1. tetragonal CNTiV in P4/mmm, lattice parameters set to TiNbCN values: WC electronic density of states near the Fermi level (within about 0.2 eV) 0.621 states/eV per atom, average Fermi velocity 4.164 10⁵ m/s
2. BiSbTe3, atomically thin sheet: PBE theoretical band gap 0.74 eV
3. monoclinic yttrium orthoaluminate in C2/m: r²SCAN+rVV10 effective mass of electrons 3.04 m0
4. oldhamite (calcium sulfide), uniaxially strained by +2% along [001]: B3LYP theoretical band gap 3.96 eV [experiment: unstrained CaS (Fm-3m): band gap 4.4 eV]
5. LuLa6Ni3 in P63mc: PBE formation energy per atom -0.25 eV/atom
6. trigonal bismuth monotelluride in P-3m1, +2.4% equibiaxial strain in (0001): GFN1-xTB (tight binding) atomic volume 31.3 Å^3/atom [experiment: unstrained BiTe (P-3m1): volume 33.94 Å³/atom (diffraction)]
7. HgZnSSe in R3m: PBEsol0 theoretical band gap 1.18 eV
8. monoclinic Ge2Si2TiV in C2: PBEsol electronic density of states near the Fermi level (within about 0.2 eV) 0.356 states/eV per atom